Simulation summary

Calculations on trigonal Ca<sub>2</sub>FN (P-3m1, No. 164) with PBE+D3(BJ) yield a CBM effective mass of 0.37 m_0.

Calculations on orthorhombic Cu<sub>3</sub>Ga<sub>5</sub>Gd<sub>2</sub> (Ibam, No. 72) with PBE+U yield a formation enthalpy of -0.5 eV per atom.

Calculations on hexagonal BInN<sub>2</sub> (P-6m2, No. 187) with vdW-DF2 yield an atomic volume of 17 Å^3/atom.

Calculations on fluorite-type LaH2 (Fm-3m) with MS2 yield an average DOS within approximately ±0.2 eV of the Fermi level of 0.303 states/eV per atom and an average v<sub>F</sub> of 5.337 10⁵ m/s.

Calculations on ordered In0.5Ga0.25Al0.25N (I-4, No. 82) with HSE06 yield a calculated E<sub>gap</sub> of 2.1 eV.

With Tersoff (force field), we obtain for alpha-quartz SiO2 (P3221) (+0.5% biaxial strain in the (0001) plane) an atomic volume of 14 Å^3/atom. Experimentally, unstrained SiO2 (P3121) has a volume of 12.62 Å³/atom (diffraction).

Calculations on trigonal Al<sub>2</sub>C<sub>4</sub>Ta<sub>3</sub>Ti<sub>3</sub> (P-3m1, No. 164) with LDA yield an average DOS within approximately ±0.4 eV of the Fermi level of 0.316 states/eV per atom.

With PBE, we obtain for Pb3ZrNb2O9 (Pm) a calculated E<sub>gap</sub> of 0.0 eV.

Calculations on tetragonal CoNi<sub>2</sub>Pd (I4/mmm, No. 139) with EAM (force field) yield a single-crystal elastic constant C44 of 86.53 GPa and a VRH Poisson's ratio of 0.342.

Calculations on monoclinic SSeSn<sub>4</sub>Te<sub>2</sub> (Pm, No. 6) with rev-vdW-DF2 yield a mean distance between the Sn site and its first-shell neighbors of 3.078 Å.

Calculations on AlBNP (P-6m2) with PBE+D3(BJ) yield an atomic volume of 15 Å^3/atom.

Calculations on a sheet of CrAsS4 (+0.75% biaxial strain in its plane) with SCAN (remark: not the ground state) yield an ionization potential (IP) of 6.4 eV.

Calculations on hexagonal Ga<sub>2</sub>MgO<sub>6</sub>Si (P-6m2, No. 187) with PET-MAD-S 1.6 (machine-learned potential) yield an atomic volume of 10 Å^3/atom.

With optB88-vdW, we obtain for rhombohedral GaInSeTe (R3m, No. 160) a formation enthalpy of -0.4 eV per atom.

Calculations on monoclinic Nb<sub>2</sub>O<sub>8</sub>TaTi (Pm, No. 6) (+0.8% biaxial strain in the (010) plane) with PBEsol yield an average DOS within approximately ±0.4 eV of the Fermi level of 0.485 states/eV per atom, an E<sub>strain</sub> of 1.473 meV per atom and a ⟨σ<sub>∥</sub>⟩ (tension positive) of 2.853 GPa.

With PBE0@PBE, we obtain for tetragonal HfS<sub>4</sub>Sn (I-4, No. 82) a calculated E<sub>g</sub> (direct) of 3.440 eV.